C18H19Cl2FeN6O3S2 (Cc): calculated and measured properties

Volume
- calculated, rVV10: 10.88 Å³/atom
- measured: 11.01 Å³/atom (110 K, diffraction)
- measured: 11.13 Å³/atom (260 K, diffraction)
- measured: 11.28 Å³/atom (293 K, diffraction)